First-principles data

| Formula | Space group | Case | measured | Method | Theoretical lowest direct bandgap [eV] |
|---|---|---|---|---|---|
| alpha-cristobalite silicon dioxide | P41212, No. 92 | (1 0 1) slab, film 8.0 angstroms in thickness | bulk SiO2 (P42/mnm): optical gap 8.75 eV (single crystal, 290 K, optical absorption threshold) | HSE06@PBE | 7.392 |